DFT results

Crystal; Symmetry; System; Method; Remark; Result; lab value
3R-CuGaO2; -; -; r2SCAN meta-GGA; -; formation energy from the elements -1.5 eV per atom; -
ZrSi2-type HfGe2; -; -; r2SCAN meta-GGA; -; magnetic moment per atom 0.0 μB per atom; -
(CH7N4)2(C3H2N8); P21, no. 4; -; r2SCAN meta-GGA; -; computed electronic band gap 5.2 eV; -
YInN2; Pnma, no. 62; -; HSE06 hybrid DFT; -; "computed E_g (direct) 1.89 eV; theoretical density 6.10 g/cm^3; formation energy with respect to competing phases 144 meV/atom"; -
Cr3Rh7; C2/m, no. 12; -; r2SCAN meta-GGA; -; average volume per atom 14 Å3/atom; -
Pt5Au4(211); I4/mmm, no. 139; -; r2SCAN meta-GGA; -; E_surf 1.5 J/m2; -
Sc4ZrO; C2/c; -; r2SCAN meta-GGA; the magnetic order is undecided; magnetic moment per atom 0.0 μB per atom; -
beta-GaO(OH); Pmn21, no. 31; -; HSE06 hybrid DFT; -; computed electronic band gap 5.3 eV; GaO(OH) (Pnma): band gap = 5.27 eV (film)
LuCu4In(311); F-43m, no. 216; -; r2SCAN meta-GGA; -; E_surf 1.6 J/m2; -
KLi2As; Pmmn, no. 59; -; HSE06 hybrid DFT; -; computed electronic band gap 1.4 eV; -
MgBeSe2(102); I-42d, no. 122; -; r2SCAN meta-GGA; -; E_vac − E_VBM 6.3 eV; -
ordered CdTe0.75S0.25; R3m, no. 160; -; r2SCAN meta-GGA; -; bulk elastic modulus 43 GPa; -
Si2Se; Cmcm, no. 63; -; r2SCAN+rVV10; -; "interlayer slip barrier per unit area 5.18 meV/Å²; energy barrier for interlayer sliding at the more resistant gap if two exist 5.18 meV/Å²"; -
V6Ni16Si7; Fm-3m, no. 225; -; r2SCAN meta-GGA; -; "maximum on-site magnetic moment 1.79 μB; saturation magnetic polarisation J_s 0.12 T; magnitude of the spin polarization at the Fermi level 4 %; energy of the lowest non-ferromagnetic order relative to the ferromagnetic state -30 meV per magnetic atom"; -
BeCdGe2P4; I-4; temperature: 300, mass of: Be, mass: 112.4; Boltzmann equation in the hybrid HSE06, with Be's mass set to 112.4; -; "proportion of lattice thermal conductivity due to interband phonon tunnelling at 300 K (Boltzmann transport, HSE06, modified mass for one element) 0.28 %; HSE06-BTE ratio of four-phonon to total scattering for heat-conducting modes at T = 300 K, with the mass of one atomic species altered 7.2 %; κ_L-weighted median phonon MFP at 300 K (HSE06 BTE, one element's atomic mass modified) 279.0 nm; κ_lat(300 K) along the a axis from the BTE with HSE06 force constants and mass substitution on one element 21.35 W/(m K); κ_ph,b (300 K, HSE06 BTE, modified mass for one atomic species) 21.35 W/(m K); c-axis κ_L at 300 K (HSE06, phonon BTE, one element's mass modified) 19.97 W/(m K)"; -
Na2GeO3; Cmc21, no. 36; -; HSE06 hybrid DFT; -; computed electronic band gap 4.9 eV; -